CsGdZnS3 (Cmcm): theory against experiment

Band gap: calculated: r2SCAN+rVV10 3.01 eV; hybrid DFT (HSE06) 3.61 eV | experiment: 3.7 eV